CuAu-type IrNb was studied in LDA, where its volume equals 15 Å³/atom. In the lab, it shows a volume of 15.67 Å³/atom (diffraction).

trigonal GeSi<sub>4</sub>Sn (P3m1) was studied in PET-OMAD-S (machine-learned potential), where its volume equals 23 Å³/atom.

monoclinic Ba<sub>2</sub>Nb<sub>2</sub>O<sub>7</sub> (C2/m) ([010] axis strained uniaxially by +1.5%) was studied in mBEEF, where its volume equals 21 Å³/atom.

Within PET-OMAD-S (machine-learned potential), hexagonal B<sub>4</sub>MgY (P6/mmm) (superlattice with a 1 + 1 repeat) is found to have a volume of 11 Å³/atom.

rhombohedral CoGe<sub>4</sub>Pd (R-3m) (-3% biaxial strain parallel to (0001)) was studied in PBEsol, where its volume equals 16 Å³/atom.

Within PET-OMat-S (machine-learned potential), orthorhombic IrTi (Cmmm) is found to have a volume of 15 Å³/atom. In experiments on IrTi (P4/mmm), the volume is 14.74 Å³/atom (diffraction).

Within Stillinger-Weber (force field), tetragonal CdHgSe<sub>4</sub>Zn<sub>2</sub> (P-42m) is found to have a volume of 25 Å³/atom.

Within LDA, rhombohedral Ba<sub>3</sub>OS<sub>4</sub>Si (R3m) is found to have a volume of 26 Å³/atom.

orthorhombic Al<sub>2</sub>As<sub>2</sub>In<sub>3</sub>P<sub>3</sub> (Imm2) (+2% biaxial strain parallel to (001)) was studied in PBEsol, where its volume equals 25 Å³/atom.

Within LC-ωPBE, tetragonal Al<sub>2</sub>N<sub>4</sub>ScY (P4mm) is found to have a volume of 11 Å³/atom.

Within PBEsol, trigonal Ge<sub>2</sub>SnTa (P3m1) is found to have a volume of 23 Å³/atom.

ScNi5Al4 (P4/mmm) was studied in r2SCAN, where its volume equals 12 Å³/atom.

TiMo3S6Te2 (P3m1) was studied in LDA, where its volume equals 19 Å³/atom.

tetragonal AlGa<sub>3</sub>La (I4mm) was studied in MACE-MPA-0 (machine-learned potential), where its volume equals 21 Å³/atom.

Within r2SCAN, tetragonal PdTi<sub>5</sub> (P4/mmm) is found to have a volume of 17 Å³/atom.

Within PBEsol, Ti2Cr (Cmcm) (at 2 GPa) is found to have a volume of 14 Å³/atom.

orthorhombic HfN<sub>4</sub>Ti<sub>3</sub> (Pmmm) was studied in r2SCAN, where its volume equals 10 Å³/atom.

Within PBEsol, trigonal MoNb<sub>4</sub>V (P-3m1) is found to have a volume of 16 Å³/atom.

rhombohedral Al<sub>2</sub>As<sub>4</sub>Ga<sub>3</sub>Sb (R3m) was studied in r²SCAN+D3(BJ), where its volume equals 24 Å³/atom.

Within r2SCAN, rhombohedral Cd<sub>3</sub>Mg<sub>2</sub>SSe<sub>4</sub> (R3m) is found to have a volume of 27 Å³/atom.

rhombohedral Cd<sub>2</sub>Hg<sub>2</sub>S<sub>5</sub>Zn (R3m) was studied in r2SCAN, where its volume equals 24 Å³/atom.

tetragonal yttrium fluoroselenide (YSeF) (P4/nmm) was studied in HSE06, where its volume equals 21 Å³/atom. When YSeF (Pnma) is measured, the volume is 21.28 Å³/atom (diffraction).

NaMgAs (F-43m) was studied in r2SCAN, where its volume equals 23 Å³/atom. As measured, NaMgAs (P4/nmm) has a volume of 23.26 Å³/atom (diffraction).

Within HSE12s, tetragonal AgAu<sub>2</sub>In<sub>2</sub>Sn (P-4m2) is found to have a volume of 23 Å³/atom.